DFT results

AM05 run on RbMg4Sb3 (space group P4/mmm), +1% uniaxial strain along [001], other dimensions held finished: electron effective mass m* = 0.38 m_0
hybrid DFT (HSE06) run on NaAlS₂ (space group I4̄2d) finished: calculated energy band gap = 4.8 eV
hybrid DFT (HSE06) run on SrZnBiF (space group P4/nmm), +0.5% biaxial strain in the (001) plane finished: calculated energy band gap = 0.4 eV
DFT (LDA) run on InB₆Sb₇ (space group R3) finished: mh* (harmonic average over directions) = 0.204 m_0
GAM run on Na₂H₄InO₄F (space group P4/nmm) finished: E_form = -1.4 eV/atom
DFT (LDA) run on UFe₄Al₈ (space group I4/mmm) finished: calculated energy band gap = 0.0 eV
DFT (PBEsol) run on Mg₂Hg₂S₃Te (space group R3m) finished: elastic tensor component C44 = 11.36 GPa, Voigt-Reuss-Hill Poisson ratio ν_VRH = 0.374, vL (polycrystal) = 3.643 km s⁻¹, polycrystalline shear wave velocity = 1.635 km s⁻¹, Debye temperature ΘD from the average sound velocity = 184.3 K
DFT (PBEsol) run on Zr₂MoGe₂ (space group P4/mbm) finished: Voigt-Reuss-Hill Poisson ratio ν_VRH = 0.257
hybrid DFT (HSE06) run on TiAgSi₂ (space group P4/nmm) finished: E_form = -0.2 eV/atom
DFT (r2SCAN) run on Y₅CuIn₄ (space group P4/mmm) finished: E_form = -0.6 eV/atom
hybrid DFT (HSE06) run on LiZnIn₂ (space group R3̄m) (remark: doubtful: the k-mesh, or the interpolation on it, may be too coarse) finished: electronic density of states near the Fermi level (within about 0.2 eV) = 0.277 states/eV per atom, average electron speed at the Fermi level = 9.894 10⁵ m/s
MACE-MPA-0 (machine-learned potential) run on Rb2In2PbSn (space group P4mm) finished: bulk modulus K = 13 GPa
PET-OMat-S+D3(BJ) (machine-learned potential) run on Sc5YN6 (space group P4/mmm) finished: lowest zone-center optical phonon frequency (negative if imaginary) = 119.4 1/cm
DFT (PBEsol) run on Cu4Hg2SnGeO8 (space group Amm2) finished: average volume per atom = 13 Å^3/atom
DFT (LDA) run on NiAu₃In (space group I4mm), under an applied pressure of 10 GPa finished: electronic density of states near the Fermi level (within about 0.2 eV) = 0.509 states/eV per atom
GLLB-SC run on Sn₂SeTe (space group Pmn2₁) finished: calculated min. direct gap = 1.211 eV
optB88-vdW run on TiIrCuIn (space group F-43m), +1.6% biaxial strain in the (111) plane finished: electronic density of states near the Fermi level (within about 0.2 eV) = 0.865 states/eV per atom, average electron speed at the Fermi level = 2.832 10⁵ m/s, E_strain = 5.633 meV atom⁻¹, half-trace of the in-plane stress tensor (compression negative) = 3.612 GPa
DFT (r2SCAN) run on wolframite InTaO₄ (remark: doubtful: two programs disagree under PBEsol) finished: absorption index k at 193 nm = 1.457
hybrid DFT (HSE06) run on Pu₂Au₂In (space group P4/mbm) (remark: not the ground state) finished: calculated energy band gap = 0.0 eV
DFT (PBEsol) run on Cu₆InSn (space group P6̄m2) finished: average volume per atom = 14 Å^3/atom
DFT (r2SCAN) run on gamma-Si₃N₄, ε_[110] = -1.6%, uniaxial finished: average volume per atom = 8 Å^3/atom [observed: unstrained Si3N4 (P63/m): volume = 10.39 Å³/atom (150 K, diffraction)]
DFT (r2SCAN) run on CoAu₇ (space group Fm3̄m) (remark: not the ground state) finished: average volume per atom = 17 Å^3/atom
DFT (r2SCAN) run on BaNiSe₂O₈ (space group R3̄) finished: onset energy of strong light absorption (abs. coeff. 10/μm) = 4.479 eV, reflectance (589 nm) = 10.38 %, n(589 nm) = 1.951, absorption index k at 589 nm = 0.000, n(193 nm) = 1.973, absorption index k at 193 nm = 0.545
CHGNet 0.3.0 (machine-learned potential) run on Hg3MgS4 (space group Amm2), +3.6% shear strain between [001] and [010] finished: E_strain = 1.193 meV atom⁻¹, shearing stress = 0.426 GPa
optB86b-vdW run on TiPdNi₂Ge₂ (space group P4mm) (remark: doubtful: it includes the strain energy of another functional's geometry) finished: E_form = -0.5 eV/atom
DFT (r2SCAN) run on Mn2CrGeS6 (space group R3) finished: calculated energy band gap = 0.0 eV
hybrid DFT (HSE06) run on Pd₂PtC₂ (space group C2), using the Pd₂PtB₂ cell parameters finished: calculated energy band gap = 0.0 eV
hybrid DFT (HSE06) run on MnAsS₄ (space group C2/m), magnetic ordering: 120° spiral finished: calculated energy band gap = 0.0 eV
hybrid DFT (HSE06) run on CdZn₃O₄ (space group R3̄m), +2% (0001) biaxial strain, out-of-plane dimension fixed finished: onset energy of strong light absorption (abs. coeff. 10/μm) = 3.452 eV, reflectance (589 nm) = 14.36 %, n(589 nm) = 2.220, absorption index k at 589 nm = 0.001, n(193 nm) = 2.245, absorption index k at 193 nm = 0.710
r2SCAN+D3(BJ) run on C₂H₆Cl₅TaTe (space group Cmc2₁), under an applied pressure of 3 GPa finished: average volume per atom = 15 Å^3/atom [observed: C2H6Cl5TaTe (Cmc21) at ambient pressure: volume = 17.25 Å³/atom (100 K, diffraction)]
hybrid DFT (HSE06) run on TiRhCoGa (space group I4̄m2) finished: electronic density of states near the Fermi level (within about 0.4 eV) = 0.243 states/eV per atom, largest on-site spin moment = 1.666 Bohr magnetons
HISS run on ScNi4Zn (space group F-43m), +1.5% biaxial strain in the (001) plane finished: calculated energy band gap = 0.0 eV